Computed values

In the lab, Fe2O3 (R-3c) shows a = 5.033, c = 13.749 Å (rhombohedral). At the RPBE level, alpha-Fe₂O₃ shows a unit-cell edge length a of 5.067 Å and a cell length c of 14.039 Å. According to GGA-PBEsol, goslarite (ZnSO₄·7H₂O) has a unit-cell edge length a of 6.647 Å, a b-axis length of 11.800 Å and a cell length c of 11.958 Å. Experimentally, V2GeC (P63/mmc) has a = 3.003 Å (powder, X-ray diffraction). According to OFR2, V₂GeC MAX phase has a unit-cell edge length a of 2.998 Å and a cell length c of 11.967 Å. In experiments on CoP (Pnma), a = 5.076, b = 3.281, c = 5.599 Å (diffraction, on the paper's own axes). According to revTPSS, CoP (Pnma) has a unit-cell edge length a of 5.005 Å, a b-axis length of 3.228 Å and a cell length c of 5.452 Å.